Simulation summary

BLYP gives defect chalcopyrite ZnGa2Se4 a calculated Eg of 1.1 eV. Measurements on it find a band gap of 2.47 eV (powder, 295 K, diffuse reflectance).